Simulation summary

Zr₄GaAlC₂ [P-6m2, #187] was studied in DFT (LDA), where its calculated band gap equals 0.0 eV.
Within DFT-PBEsol, beta-Nb₂N (+2.4% biaxial strain in the (0001) plane) is found to have a density of states within about 0.2 eV of the Fermi level of 0.417 states/eV per atom, an energy relative to the unstrained cell of 20.61 meV/atom and a mean in-plane stress, positive in tension of 10.00 GPa.
NbWMo₂S₈ [P-6m2, #187] (at 0.5 GPa) was studied in DFT (LDA), where its volume equals 17 Å³ per atom.
Within DFT-PBE, CeFeIrP₂ [I-4m2, #119] (on the lattice of CeFeCoP2) (remark: doubtful) is found to have a density of states within about 0.2 eV of the Fermi level of 1.128 states/eV per atom.
wurtzite GaAs (at 1 GPa) was studied in GFN1-xTB (tight binding), where its lowest optical phonon at the zone centre (negative if imaginary) equals 45.13 cm⁻¹.
Within SevenNet-l3i5 (machine-learned potential), Mg₃CdCu₂Te₆ [Pm, #6] is found to have a formation energy of -0.5 eV per atom.
Within MACE-MPA-0 (machine-learned potential), SrSc₂HfO₆ [R32, #155] is found to have a volume of 13 Å³ per atom.
ZrSeTe [P3m1, #156] was studied in vdW-DF-C09, where its density of states within about 0.2 eV of the Fermi level equals 0.246 states/eV per atom and its mean Fermi velocity equals 4.171 10⁵ m/s.
Within DFT-PBEsol, InAlAsSb [P3m1, #156] (on the lattice of InAlPSb) is found to have an elastic constant C44 of 19.67 GPa, a Poisson's ratio (Hill average) of 0.333, a longitudinal speed of sound in a polycrystal of 4.473 km/s, a transverse speed of sound in a polycrystal of 2.239 km/s and an elastic Debye temperature of 248.6 K.
Within PET-OMat-S (machine-learned potential), TaNbN₂ [P-6m2, #187] is found to have a volume of 11 Å³ per atom.
BaPbHf₂O₆ [Pmm2, #25] was studied in DFT-PBEsol (remark: without LO-TO splitting), where its highest zone-center phonon equals 738 cm⁻¹.
PbGe [F-43m] (on the lattice of SnGe) was studied in AM05, where its density of states within about 0.2 eV of the Fermi level equals 0.143 states/eV per atom.
Y₂Bi₂SbCl [P3m1, #156] was studied in DFT (LDA) (remark: doubtful: it includes the strain energy of another functional's geometry), where its formation energy equals -0.6 eV per atom.
SnHfO₄ [Cmmm, #65] was studied in DFT-PBEsol (remark: doubtful; without LO-TO splitting), where its highest zone-center phonon equals 762 cm⁻¹.
Within PBE+D3(BJ), WMo2ReS8 [Cm] is found to have a density of states within about 0.4 eV of the Fermi level of 0.237 states/eV per atom.
Within DFT-PBEsol, Mg₂SnSe₃ [Immm, #71] (on the lattice of Mg2SnS3) (remark: doubtful) is found to have a mean electronic relative permittivity of 16.50 and a long-wavelength refractive index (mean over directions) of 4.062.
Within DFT-PBEsol, Li₂PBiO₆ [R3, #146] is found to have a formation energy of -1.7 eV per atom.
Within HSE06@PBE, GeSiO₄ [P321, #150] (+2% uniaxial strain along [0001]) is found to have a calculated band gap of 5.5 eV.
Within DFT-PBEsol, SnSi₉ [I-4, #82] (remark: doubtful) is found to have a static dielectric constant of 14.
Within SevenNet-0 (machine-learned potential), Ta₅NbC₆ [P-6, #174] is found to have a lowest optical phonon at the zone centre (negative if imaginary) of 72.46 cm⁻¹.
RbCdCl₃ [P6₃mc, #186] (on the lattice of RbCdBr3) was studied in DFT-r2SCAN (remark: doubtful: the cells may differ in a second way, such as a distortion that only some of them made, so their differences needn't come from the stated change), where its hole mass (harmonic mean over directions) equals 1.793 m_e.
FePb₂TaO₆ [C2/m, #12] was studied in PET-OMat-S (machine-learned potential), where its bulk modulus equals 79 GPa.
LaZn₂AlAs [P4/nmm, #129] was studied in PET-OMat-S (machine-learned potential), where its bulk modulus equals 67 GPa.
rutile TiO₂ was studied in LAK, where its volume equals 11 Å³ per atom. When it is measured, the volume is 10.38 Å³/atom (diffraction).
Within DFT-r2SCAN, SrAgSH [P4/nmm, #129] is found to have an electron effective mass of 0.30 electron masses.
AgCu₂Sn [R3m, #160] was studied in DFT-PBEsol, where its volume equals 15 Å³ per atom.
HfTa2ZrSi4 [Pmm2] (+2% biaxial strain in the (001) plane) was studied in WC, where its density of states within about 0.2 eV of the Fermi level equals 0.442 states/eV per atom.
Ba₃SeTe₂ [P-6m2, #187] was studied in DFT-PBEsol, where its density equals 5.212 g/cm³, its mean distance to the nearest neighbour equals 3.395 Å, its lattice constant a equals 4.719 Å, its lattice constant c equals 12.33 Å and its mean distance from the Ba site to its first shell of neighbours equals 3.460 Å.
Sc₂YInO₆ [R3, #146] was studied in GW (G0W0@PBE), where its calculated smallest direct gap equals 5.170 eV.
Cr2WMoN4 [P3m1] (-1.2% biaxial strain in the (0001) plane) was studied in DFT-PBE (remark: doubtful), where its calculated band gap equals 0.0 eV.
Within DFT-PBEsol, Ba3ZrNbSnO9 [Amm2] (remark: doubtful: it includes the strain energy of another functional's geometry) is found to have a formation energy of -2.9 eV per atom.
Bi₃V₃N₈ [Pm, #6] was studied in rev-vdW-DF2 (remark: doubtful: it includes the strain energy of another functional's geometry), where its formation energy equals -0.1 eV per atom.